{"formula": "Ti4C2O", "sg": "C2/m", "xc": "DFT-r2SCAN", "mean atomic volume [Å3/atom]": 11}
{"formula": "CdAg2O4", "sg": "I4_1/amd", "xc": "DFT-r2SCAN", "mean atomic volume [Å3/atom]": 14}
{"formula": "Au(SO2)(AsF6)", "sg": "P21/c", "xc": "DFT-r2SCAN", "mean atomic volume [Å3/atom]": 16}
{"formula": "Y8WNi8Bi7", "sg": "F-43m", "xc": "DFT-r2SCAN", "mean atomic volume [Å3/atom]": 22}
{"formula": "Y10Ge3Bi3", "sg": "P-62m", "xc": "r2SCAN+rVV10", "mean atomic volume [Å3/atom]": 27}
{"formula": "AsSe2", "sg": "C2", "xc": "r2SCAN+D4", "mean atomic volume [Å3/atom]": 27}
{"formula": "Ni3Co4", "sg": "P6_3/m", "xc": "DFT-PBEsol", "mean atomic volume [Å3/atom]": 10}
{"formula": "V2PtS7", "sg": "C2/m", "xc": "r2SCAN+D4", "mean atomic volume [Å3/atom]": 18}
{"formula": "Al4MnGd", "sg": "Cmcm", "xc": "DFT-r2SCAN", "mean atomic volume [Å3/atom]": 18}
{"formula": "Pt12TaY3", "sg": "P4/mmm", "xc": "DFT-r2SCAN", "mean atomic volume [Å3/atom]": 17}
{"formula": "InAgTe2 chalcopyrite", "lab value": "volume 33.02 Å³/atom (diffraction)", "xc": "HSEsol", "mean atomic volume [Å3/atom]": 33}
{"formula": "BiSn2Ga", "sg": "I-42d", "xc": "DFT-r2SCAN", "mean atomic volume [Å3/atom]": 34}